When Ta2NbRuN4 (tantalum niobium ruthenium nitride) [Pmm2] is calculated with HSEsol, the volume is 10 Å³/atom. We ran TPSSh on In2AlAs2Sb [Cm] and found that its volume is 29 Å³/atom. When In2Ga2SSe3 [Pm] (biaxially strained by -1% in the (001) plane) is calculated with PET-OMat-S+D3(BJ) (machine-learned potential), the volume is 26 Å³/atom. When AlGaSb2 (aluminum gallium antimonide) [P3m1] (3/3 superlattice) is calculated with DFT-LDA, the volume is 28 Å³/atom. When B4P2AsSb [P-4m2] is calculated with r2SCAN meta-GGA, the volume is 14 Å³/atom. When FeCuN (iron copper nitride) [P4/nmm] is calculated with HSE06 hybrid DFT, the volume is 11 Å³/atom. We ran r2SCAN meta-GGA on MgCN2 [R-3m] (+1% strain applied along the [0001] axis) and found that its volume is 11 Å³/atom. When Ti4Ru3Cu intermetallic [Pmmm] is calculated with DFT (PBEsol), the volume is 14 Å³/atom. When ZrOsIrAl [F-43m] is calculated with DFT (PBEsol), the volume is 15 Å³/atom. We ran SevenNet-l3i5+D3(BJ) (machine-learned potential) on 1T-PtS2 and found that its volume is 18 Å³/atom. When it is measured, the volume is 18.26 Å³/atom (diffraction). When SrFeCoSi2 (strontium iron cobalt silicide) [I-4m2] (biaxially strained by +2.25% in the (001) plane) is calculated with r2SCAN meta-GGA, the volume is 17 Å³/atom. When YScAg [I4mm] is calculated with DFT (PBEsol), the volume is 23 Å³/atom. We ran HSE06 hybrid DFT on CaSc2Pd3 intermetallic [P4/mmm] and found that its volume is 19 Å³/atom. We ran DFT (PBEsol) on Ca3Sn2PbTe6 (calcium tin lead telluride) [C2/m] (biaxially strained by +1% in the (001) plane) and found that its volume is 32 Å³/atom. When LiHg2AlSe4 (lithium mercury aluminum selenide) [I-4] is calculated with PET-MAD-S 1.6+D3(BJ) (machine-learned potential), the volume is 26 Å³/atom. We ran DFT-LDA on Rb2TaNbO6 (rubidium tantalum niobium oxide) [R3m] and found that its volume is 13 Å³/atom. When Mg2Cd3S3Te2 [R3m] is calculated with r2SCAN meta-GGA, the volume is 28 Å³/atom. We ran rVV10 on Hf3WSe5Te3 [P3m1] and found that its volume is 27 Å³/atom. When Zr3MnO (zirconium manganese oxide) [Pm-3m] (-2% strain applied along the [110] axis) is calculated with PBEsol+U (remark: doubtful), the volume is 17 Å³/atom. When Ag3Ga intermetallic [Pm-3m] (biaxially strained by -0.8% in the (111) plane) is calculated with PET-OMat-S (machine-learned potential), the volume is 17 Å³/atom. We ran PET-OMAD-S (machine-learned potential) on In2AlNAs2 [Cm] and found that its volume is 21 Å³/atom. When Ti4PtLi intermetallic [P4/mmm] (biaxially strained by -1.6% in the (110) plane) is calculated with r2SCAN meta-GGA, the volume is 16 Å³/atom. We ran DFT (PBEsol) on Na4Br2IClF4 [Amm2] and found that its volume is 20 Å³/atom. When BaSr2Tl3S3Cl3 [Cm] is calculated with DFT-LDA, the volume is 29 Å³/atom.